Simulation summary

formula & symmetry & case & method & remark & result & measured \\
\hline
Rh$_3$LiNa$_2$O$_6$ & C2/m, No. 12 & (010) surface plane, slab thickness = 4.7 Å & r2SCAN+D3(BJ)-ATM & - & work function φ 3.65 eV & - \\
Ni$_2$O$_3$ & R-3c, No. 167 & (0001) surface plane, slab thickness = 4.4 Å & SevenNet-0 (machine-learned potential) & - & E$_{surf}$ 0.73 J m⁻² & - \\
Ag & - & (0001)-oriented slab, roughly 12 Å in thickness, outermost Ag sites occupied by Al & PBEsol & - & work function φ 4.25 eV & - \\
Mn$_2$LaSi$_2$ & I4/mmm, No. 139 & (101) surface plane, slab thickness = 7.4 Å & PBEsol & - & E$_{surf}$ 1.88 J m⁻² & - \\
Al$_2$InAs$_2$Sb & Imm2, No. 44 & - & PBEsol & without LO-TO splitting & highest-frequency Γ mode without LO–TO splitting 349 cm^-1 & - \\
ordered Sn$_{0.5}$Si$_{0.5}$O$_2$ & Pmn2$_1$, No. 31 & (100) surface plane, slab thickness = 5.9 Å & PBE+D3(BJ) & doubtful: it includes the strain energy of another functional's geometry & E$_{surf}$ 1.11 J m⁻² & - \\
GaScO$_3$ & R-3, No. 148 & - & PBE & - & formation energy per atom -2.64 eV per atom & - \\
ZrTiSe4 & P2/m & sheet, 1 layer & LDA & doubtful: it includes the strain energy of another functional's geometry & formation energy per atom -1.16 eV per atom & - \\
Li$_2$GeO$_3$ & Cmc2$_1$, No. 36 & (100) surface plane, slab thickness = 14.5 Å & r²SCAN & - & average nearest-neighbor distance ⟨d$_{NN}$⟩ 1.793 Å; slab thickness between the outermost nuclei 12.70 Å; smallest interatomic separation 1.708 Å & - \\
SnGe & P3m1 & (11-20) surface, 8.6 Å film, hydrogen-capped & PBEsol & - & calculated minimum vertical band gap 0.515 eV & - \\
SnCs$_2$BrCl$_2$I$_3$ & Cm, No. 8 & - & PBE & - & atomic volume 43.3 Å3/atom & - \\
ordered Sn$_{0.75}$Ge$_{0.25}$F$_2$ & C2, No. 5 & - & SevenNet-0 (machine-learned potential) & - & G$_H$ 5.39 GPa; Hill Young's modulus E$_H$ 12.88 GPa; max. Γ phonon freq. (computed cell) 473.5 cm^-1; mixing energy relative to SnF$_2$ and GeF$_2$ in the P41212 structure -4.393 meV/atom; Voigt-Reuss-Hill Poisson ratio ν$_{VRH}$ 0.195; isotropic aggregate V$_P$ 1.835 km/s & - \\
ordered HfS$_{0.5}$SeTe$_{0.5}$ & P3m1, No. 156 & neutral Se-site vacancy (VSe) (site 1 of 2), supercell of 24 atoms & PBE+D3(BJ) & - & mean outward relaxation of the nearest neighbours around the defect 0.036 Å; maximum atomic displacement in the host lattice 0.037 Å & - \\
MnLaSi & P4/nmm, No. 129 & - & PBEsol & - & a-axis lattice constant 3.982 Å; c lattice constant 7.492 Å; theoretical density 6.203 g/cc; average nearest-neighbor distance ⟨d$_{NN}$⟩ 2.602 Å; smallest interatomic separation 2.389 Å & a = 4.181 Å \\
InScYN$_3$ & Imm2, No. 44 & - & PBE & - & atomic volume 13.1 Å3/atom & - \\
B1 MgO & - & - & PBE+D3 & - & calculated minimum vertical band gap 4.521 eV & band gap = 7.8 eV (rock-salt, approximate) \\
La$_2$PI$_2$ & P-3m1, No. 164 & freestanding sheet, number of layers: 3 & PBE+D3(BJ) & - & work function φ 4.30 eV & - \\
BiNa$_3$Se$_4$ & I-43m, No. 217 & neutral Se antisite on the Bi site (SeBi), 32-site supercell, all Δμ = 0 relative to the elemental phases & r²SCAN & - & defect formation energy 1.32 eV & - \\
rutile MgF$_2$ & - & In-on-Mg substitution (InMg), substituted fraction x = 1/8 & LDA & doubtful & net magnetic moment of the simulation cell (spin only) 0.000 μB; maximum local spin moment 0.000 μB & - \\
LiAuSn2 & P-3m1 & - & LDA & - & density of states N(E) averaged over approximately E$_F$ ± 0.2 eV 0.355 states/eV per atom; average Fermi velocity 9.859 10⁵ m/s & - \\
La$_2$O$_3$ & P6/mmm, No. 191 & N-on-O substitution (NO), substituted fraction x = 1/18 & SevenNet-l3i5 (machine-learned potential) & - & ΔE$_{sub}$ 4.97 eV & - \\
WMoO6 & Pmc21 & sheet, 2 layers & optB86b-vdW & doubtful & ionization potential 7.81 eV & - \\
ReFe3 & P63/mmc & Cr substituting for Re, 1 in 6 & PBE & - & electron spin polarization in an energy window around E$_F$ -8.33 %; maximum local spin moment 0.513 μB & - \\
Bi$_2$SnSb$_2$Te$_7$ & P-3m1, No. 164 & Si-on-Sb substitution (SiSb), 16.7% Si doping & PBE+D3(BJ) & - & calculated energy gap between occupied and unoccupied states 0.000 eV & - \\
Al$_5$Zn$_2$ & C2/m, No. 12 & Ge-on-Al substitution (GeAl) (next to 6 Al and 6 Zn), 10% Ge doping & PBEsol & - & density of states N(E) averaged over approximately E$_F$ ± 0.4 eV 0.371 states/eV per atom & - \\
4H-GaSe & - & freestanding sheet, number of layers: 3 & r2SCAN+D3(BJ) & - & average nearest-neighbor distance ⟨d$_{NN}$⟩ 2.444 Å; vertical distance between the top and bottom atoms 20.88 Å; mean interlayer spacing ⟨d⟩ 8.065 Å & - \\
TaW2 & Fmmm & (001) surface, 13.5 Å film & r²SCAN & doubtful: it includes the strain energy of another functional's geometry & E$_{surf}$ 3.49 J m⁻² & - \\
NiFe$_3$As$_8$ & P2/m, No. 10 & - & PBE & - & total magnetic moment per atom 0.08 μB per atom & - \\
Ti$_4$Zr$_3$N$_7$ & C2/m, No. 12 & neutral Ti-site vacancy (VTi) (site 2 of 2), 42-site supercell, all Δμ = 0 relative to the elemental phases & SevenNet-0 (machine-learned potential) & - & defect formation energy 3.39 eV & - \\
Na$_7$BaCs$_4$ & P-3m1, No. 164 & - & MACE-MPA-0 (machine-learned potential) & - & G$_H$ 1.53 GPa; Hill Young's modulus E$_H$ 3.95 GPa; max. Γ phonon freq. (computed cell) 81.70 cm^-1; mixing energy relative to CsBa$_2$ and CsNa$_2$ in the P63/mmc structure 15.10 meV/atom & - \\
Mn$_2$CoFe$_2$ & I4mm, No. 107 & neutral Mn-site vacancy (VMn) (next to 4 Co and 4 Fe), 25-site supercell, all Δμ = 0 relative to the elemental phases & PBEsol & - & defect formation energy 2.22 eV & - \\
Al3AsSb2 & P3m1 & (11-20) surface, 6.4 Å film & PBEsol & - & CBM depth below vacuum 5.04 eV & - \\